Computed values

Formula; Space group; System; Functional; Remark; Result; expt.
orthorhombic PtSi(010) slab; -; 7.3 Å slab; optB86b-vdW; doubtful: it includes the strain energy of another functional's geometry; surface energy 1.73 J/m2; -
MoSeTe; P6_3mc, No. 186; -; optB86b-vdW; doubtful: it includes the strain energy of another functional's geometry; formation energy -0.44 eV/atom; -
NbMn; -; (010) thin film, parent-cubic {110} orientation, thickness of about 11 Å, with replacement of the outermost manganese by vanadium; PBE; -; "density of states within about 0.2 eV of the Fermi level 1.113 states/eV per atom; spin polarisation near the Fermi level 19.23 %; largest spin moment on one atom 1.810 μB"; -
fcc Ag(001) slab; -; 16.0 Å slab; LDA; -; "mean distance to the nearest neighbour 2.813 Å; distance between the film's outermost nuclei 13.92 Å; shortest distance between two atoms 2.798 Å"; -
Mo3Te5Se; -; atomically thin sheet; PW91; doubtful: it includes the strain energy of another functional's geometry; formation energy -0.32 eV/atom; -
Ta5In3; Im-3m, No. 229; -; PET-OMAD-S (machine-learned potential); -; "elastic constant C11 116.3 GPa; elastic constant C12 184.8 GPa; elastic constant C44 100.7 GPa; highest zone-centre vibration of the computed cell 209.7 cm⁻¹"; -
3R-WS2; -; atomically thin sheet, layer count 2; PBE+D3(BJ); -; cleavage energy 0.58 J/m2; -
BiSbSeS2; -; atomically thin sheet; PBE+D3(BJ); -; mean electron effective mass 0.15 m_e; -
HfTiGe2Si2(110) slab; F222, No. 22; 6.5 Å slab; MACE-MPA-0 (machine-learned potential); -; surface energy 1.51 J/m2; -
Cu3AlIn2O6; C2/m; (010) surface, 14.2 Å film; MACE-MPA-0 (machine-learned potential); -; surface energy 0.98 J/m2; -
diamond cubic Sn(111) slab; -; 11.5 Å layer with hydrogen surface passivation; PBE; -; surface energy relative to the bulk and H2 molecules 0.381 J/m²; -
GdN; Fm-3m; (001) surface, 12.2 Å film; PBEsol; -; largest spin moment on one atom 6.915 μB; -
NbMoN2; P-3m1, No. 164; Mn replacing Mo (Mn_Mo), substituted fraction x = 1/8; PBE; doubtful: it includes the strain energy of another functional's geometry; substitution energy -0.96 eV; -
A15 Nb3Sn; Pm-3n; -; LDA; doubtful: the average over energy may be far from the value at the Fermi level itself, and can even change the other way; density of states within about 0.4 eV of the Fermi level 1.203 states/eV per atom; -
YScInN3; -; (010) thin film, roughly 7 angstroms thick, using the ordered phase's crystallographic axes; WC; -; ionization energy 3.82 eV; -
LaYTa2O8; P2, No. 3; Nb replacing Ta (Nb_Ta) (site 1 of 2), substituted fraction x = 1/4; PBE; doubtful: it includes the strain energy of another functional's geometry; substitution energy 0.64 eV; -
cubic WO3; -; neutral W vacancy (V_W), 32-atom supercell, W-rich conditions; PBEsol; -; formation energy 18.81 eV; -
ZrNb3C4; R-3m, No. 166; neutral Nb vacancy (V_Nb) (site 2 of 2), 32-site supercell; PBE; -; density of states within about 0.4 eV of the Fermi level 0.290 states/eV per atom; -
Sn2PtS4Se2; P-3m1; neutral Pt-on-Sn antisite, 36-atom cell; rev-vdW-DF2; -; "calculated widest gap near the Fermi level 0.395 eV; calculated gap between filled and empty levels 0.395 eV"; -
hexagonal close-packed Y(10-10) slab; -; 9.3 Å slab; LDA; -; calculated band gap 0.00 eV; bulk Y (α, P63/mmc): band gap 0 eV (a metal, no gap)
LaLuCO(11-20) slab; R3m, No. 160; 5.3 Å slab; PBEsol; -; ionization energy 2.63 eV; -
ordered ZnS0.2Se0.8(11-20) slab; R3m, No. 160; 8.0 Å slab; PBE; -; ionization energy 5.79 eV; -
Mo3Se2S4; P1, No. 1; -; LDA; -; volume 17.8 Å³/atom; -
Cu2MnSn; Ama2; (100) surface, 6.4 Å film; PBEsol; not the ground state; surface energy 1.19 J/m2; -
AlBN2; P-4m2; C substituting for N, 1 in 16; vdW-DF-cx; -; "net spin moment of the cell 0.999 μB; largest spin moment on one atom 0.327 μB"; -
SiO2; Fddd, No. 70; neutral Si vacancy (V_Si), 36-site supercell; PBEsol; -; "mean outward shift of the defect site's first shell of neighbours -0.183 Å; largest shift of a host atom 0.772 Å"; -
gamma-GaSe; R3m; sheet, 1 layer; r²SCAN; -; electron affinity 3.64 eV; GaSe (phase not stated): electron affinity 3.35 eV
InAlO3; R32, No. 155; neutral Al antisite on the In site (Al_In), 40-atom supercell, elemental reference states; PBEsol; doubtful: it includes the strain energy of another functional's geometry; formation energy -2.98 eV; -
Ni2GaBi(100) slab; Pmn2_1, No. 31; 4.0 Å slab; PBE; -; work function 4.32 eV; -
BaNa2S2; P-3m1; (11-20) surface, 11.4 Å film; PBE; -; calculated smallest direct gap 2.357 eV; -
NaV3O8; P21/m; neutral O vacancy (site 6 of 8), 48-atom cell; PBEsol; doubtful; largest spin moment on one atom 0.615 μB; -
ordered W0.5Mo0.5Se2; P-6m2, No. 187; -; PW91; -; "calculated widest gap near the Fermi level 0.883 eV; calculated gap between filled and empty levels 0.883 eV"; W0.5Mo0.5Se2 (monolayer, P63/mmc): optical gap 1.57 eV (monolayer, 300 K, photoluminescence)